Calculated properties

[DFT-LDA] Sn3N4 in I-43d: K_0 = 107 GPa; vs experiment: Sn3N4 (Fd-3m): bulk modulus 158 GPa (powder, high-pressure X-ray diffraction in argon)
[PET-OMat-S (machine-learned potential)] MnFe2Ni2 in P4/mmm: shear modulus (VRH average) = 82.62 GPa, E_VRH = 207.2 GPa, stiffness matrix element C11 = 276.3 GPa, stiffness matrix element C12 = 2.46 GPa, stiffness matrix element C13 = 123.2 GPa, stiffness matrix element C33 = 243.1 GPa
[PBE+D3(BJ)] MoSSe in P-6m2, uniaxial strain ∥ [1-100]: -2.4%: cell length a = 3.158 Å, c lattice constant = 12.44 Å, ρ_calc = 6.306 g cm⁻³, mean nearest-neighbor separation = 2.446 Å, shortest Se nearest-neighbour distance = 2.499 Å, distance from selenium to the furthest atom in its first coordination sphere = 2.516 Å
[rev-vdW-DF2] GeBi3SbS7 in P3m1: m_e* = 0.22 mₑ
[DFT (PBEsol)] tetragonal Ruddlesden-Popper Sr3Hf2O7: direction-averaged hole mass m_h (harmonic mean) = 1.361 mₑ
[DFT (PBE)] LuNaSSe in I41md, uniaxial strain ∥ [110]: +0.5% (remark: without LO-TO splitting): highest-frequency Γ mode without LO–TO splitting = 253 1/cm
[PET-OMat-S (machine-learned potential)] Fe2CoMn in Imm2: lowest zone-center optical phonon frequency (negative if imaginary) = 185.0 1/cm
[r²SCAN+SOC] IrO2 in P42/mnm, uniaxial strain ∥ [110]: -1%: mean atomic volume = 11 Å^3/atom; vs experiment: unstrained IrO2 (P42/mnm): volume 10.68 Å³/atom (diffraction)